Calculated properties

* Cd4S3Se (Pm, no. 6): PET-OMat-S (machine-learned potential) V/N 27 A^3/atom
* SrHfBi2Sb4 (strontium hafnium bismuth antimonide) (P4/mmm, no. 123), under 3 GPa pressure: DFT (PBEsol) unit-cell parameter a 5.097 Å, c lattice constant 8.003 Å, theoretical density 9.353 g cm⁻³, mean distance to the closest neighbouring atom 3.185 Å, shortest Bi nearest-neighbour distance 3.126 Å, largest Bi–ligand distance in the first coordination shell 4.001 Å
* RhCo4Ni intermetallic (P3m1, no. 156), ε_[1-100] = +2.25%, uniaxial: PET-OMat-S (machine-learned potential) V/N 12 A^3/atom
* IrPtNi2Si4 (iridium platinum nickel silicide) (Pm, no. 6): DFT (r2SCAN) mean density of states in a window of roughly ±0.2 eV centred on EF 0.259 states/eV per atom
* aluminum fluoride (AlF3) (Pm-3m, no. 221): DFT (PBE) static εr 5; vs experimental value: AlF3 (R-3c): static permittivity 6
* HfTiO4 (P-4m2): DFT (PBE) (remark: without LO-TO splitting) top zone-centre optical mode 680 cm^-1
* MoO3, sheet, +1% uniaxial strain in its plane, at right angles to a shortest lattice vector: DFT (PBE) unit-cell parameter a 3.675 Å, lattice parameter b 3.969 Å, mean distance to the closest neighbouring atom 1.765 Å, thickness between the outermost atoms 6.361 Å, shortest Mo nearest-neighbour distance 1.680 Å, in-plane transverse strain -0.126 %
* AgNiAsCl (R3m), on the lattice of AgNiPCl: DFT (PBEsol) mean density of states in a window of roughly ±0.2 eV centred on EF 0.607 states/eV per atom, ⟨vF⟩ 3.008 10⁵ m/s
* Cu3In2AlO6 (copper indium aluminum oxide) (C2/m, no. 12), ε_[100] = -1%, uniaxial: DFT (PBEsol) V/N 12 A^3/atom
* NbTaAg2 intermetallic (Imm2, no. 44), under 3 GPa pressure: DFT (PBEsol) unit-cell parameter a 2.821 Å, lattice parameter b 5.019 Å, c lattice constant 9.653 Å, theoretical density 11.90 g cm⁻³, mean distance to the closest neighbouring atom 2.747 Å, mean distance between the niobium site and the 10 closest atoms 2.839 Å
* MoReS4, sheet: DFT (PBEsol) enthalpy of formation -0.7 eV per atom
* GdPt2Si2 (gadolinium platinum silicide) (P4/nmm, no. 129): PBE+U V/N 18 A^3/atom; vs experimental value: volume 17.17 Å³/atom (diffraction)
* Ru4HfTaSi4 (ruthenium hafnium tantalum silicide) (P4/mmm, no. 123), in the Ru4HfZrSi4 lattice: BLYP mean density of states in a window of roughly ±0.2 eV centred on EF 0.558 states/eV per atom
* tellurium monoiodide (TeI), nanosheet, biaxially strained in plane by -1.5%: HSE06@PBE ionization potential (IP) 5.8 eV
* MoSSe (P-6m2, no. 187): DFT (PBE) computed band-gap energy 0.7 eV; vs experimental value: MoSSe (Janus 1H monolayer, P3m1): optical gap 1.75 eV (monolayer, 77 K, photoluminescence)
* NaSr2CBr (P4mm): PET-MAD-S 1.6 (machine-learned potential) Voigt–Reuss–Hill shear modulus 13.90 GPa, VRH Young's modulus 34.04 GPa, elastic stiffness coefficient c11 62.85 GPa, elastic stiffness coefficient c12 17.06 GPa, elastic stiffness coefficient c13 1.25 GPa, elastic stiffness coefficient c33 34.36 GPa